DFT results

When BaCa₆O(PO₄)₄ (space group R-3m) is calculated with r2SCAN meta-GGA, the volume is 13.0 Å³/atom. In the lab, BaCa6O(PO4)4 (C2/m) shows a volume of 13.06 Å³/atom (294 K, diffraction). We ran r2SCAN meta-GGA on Er5NiS4 (space group I4/m) and found that its volume is 20.6 Å³/atom. We ran rev-vdW-DF2 on CaAg₂Se₂ (space group P-3m1) and found that its volume is 22.9 Å³/atom. When AgCdAsO₄ (space group Fdd2) is calculated with r2SCAN meta-GGA, the volume is 13.6 Å³/atom.